Calculations on Ga2SeS (R3m) (at 3 GPa) with PET-OMat-S+D3(BJ) (machine-learned potential) yield a mean atomic volume of 21 Å³/atom.
With PBE, we obtain for HfTi3Si4 (Pm, No. 6) (-1.2% (001) biaxial strain) a mean atomic volume of 15 Å³/atom.
Calculations on SnGeSi2O8 (Imm2, No. 44) (-2% (001) biaxial strain) with PBEsol yield a mean atomic volume of 9 Å³/atom.
With PBEsol, we obtain for cubic Ti2C a mean atomic volume of 13 Å³/atom.
Calculations on As2AlB3N6 (P3m1, No. 156) with rev-vdW-DF2 yield a mean atomic volume of 11 Å³/atom.
Calculations on Ca2TiNbO6 (P4/mmm, No. 123) with PBEsol yield a mean atomic volume of 12 Å³/atom.
Calculations on CdHgSTe (R3m, No. 160) (under 1.5 GPa) with r²SCAN yield a mean atomic volume of 30 Å³/atom.
When HgS (F-43m) at ambient pressure is measured, the volume is 25.05 Å³/atom (diffraction). With Stillinger-Weber (force field), we obtain for HgS (P63mc, No. 186) (under 12 GPa) a mean atomic volume of 22 Å³/atom.
Experimentally, SrZn2Sb2 (P-3m1) has a volume of 27.06 Å³/atom (diffraction). With PBE, we obtain for SrZn2Sb2 (P-3m1, No. 164) a mean atomic volume of 28 Å³/atom.
As measured, unstrained LiC (Immm) has a volume of 11.99 Å³/atom (diffraction). With PBEsol, we obtain for LiC (Immm, No. 71) (+3% (010) biaxial strain) a mean atomic volume of 12 Å³/atom.
With r²SCAN, we obtain for Ba2STe (R-3m, No. 166) (-1.5% (0001) biaxial strain) a mean atomic volume of 38 Å³/atom.
Calculations on Mg2ZnO3 (P-3m1, No. 164) with r²SCAN yield a mean atomic volume of 9 Å³/atom.
With PBEsol, we obtain for wurtzite GaSb (P63mc) (at 0.5 GPa) a mean atomic volume of 28 Å³/atom.
Calculations on Sn3C2Ge (I-4m2, No. 119) with PBEsol yield a mean atomic volume of 20 Å³/atom.
Experimentally, HfO2 (P21/c) has a volume of 11.53 Å³/atom (diffraction). With PBE, we obtain for HfO2 (Pbcn, No. 60) a mean atomic volume of 12 Å³/atom.
With SevenNet-0 (machine-learned potential), we obtain for La2YLuO6 (Pm, No. 6) a mean atomic volume of 15 Å³/atom.
With LDA, we obtain for Rb4NCl (C2/m, No. 12) (-2.4% (001) biaxial strain) (remark: doubtful: it relaxed to a cell whose proportions differ from the given one's by over 8%) a mean atomic volume of 38 Å³/atom.
Measurements on unstrained TiO2 (P42/mnm) find a volume of 10.39 Å³/atom (300 K, diffraction). With rigid-ion Morse (force field), we obtain for rutile TiO2 (P42/mnm) (-1.5% biaxial strain in the (100) plane) a mean atomic volume of 10 Å³/atom.
Calculations on MnFeCo3Ni3 (R-3m, No. 166) (-1.5% (0001) biaxial strain) with MACE-MPA-0 (machine-learned potential) yield a mean atomic volume of 11 Å³/atom.
With PBEsol, we obtain for Mn2SeTe (P3m1, No. 156) (remark: not the ground state) a mean atomic volume of 27 Å³/atom.
Experimentally, AuIn2 (Fm-3m) has a volume of 22.91 Å³/atom (diffraction). With PBEsol, we obtain for fluorite-type AuIn2 a mean atomic volume of 23 Å³/atom.
Calculations on CaHfV2O8 (I-4m2, No. 119) with PBE+U yield a mean atomic volume of 13 Å³/atom.
Calculations on Cd4SSeTe2 (P3m1) (+1% uniaxial strain along [0001]) with PBEsol yield a mean atomic volume of 30 Å³/atom.
With GFN1-xTB (tight binding), we obtain for GeSi2N4 (Cc) (-2% biaxial strain in the (001) plane) a mean atomic volume of 11 Å³/atom.